First-principles data

1. monoclinic GeSb2SeTe3 in Cm, No. 8, biaxial ε∥ = -2%, (010) plane: HSE06@PBE (remark: doubtful: the gap is so narrow that the bands may be crossed or inverted) calculated bandgap 0.14 eV
2. indium phosphide (InP): CHGNet 0.3.0 (machine-learned potential) volume per atom 26.4 Å³ per atom; vs lab value: volume 25.41 Å³/atom (diffraction)
3. wurtzite SiGe: GW (G₀W₀@PBE) calculated direct band gap 0.976 eV
4. hexagonal NbMoN2 in P-6m2, No. 187: MACE-MPA-0 (machine-learned potential) (remark: without LO-TO splitting) highest-frequency Γ mode without LO–TO splitting 567 cm⁻¹